fluorite-type SrCl2 [Fm-3m]
functional: r2SCAN+D3
calculated band gap: 5.98 eV
experimental value: band gap 7.5 eV (Cl K and L2)

LiBiSe2 [R-3m]
functional: HSE06
calculated band gap: 1.54 eV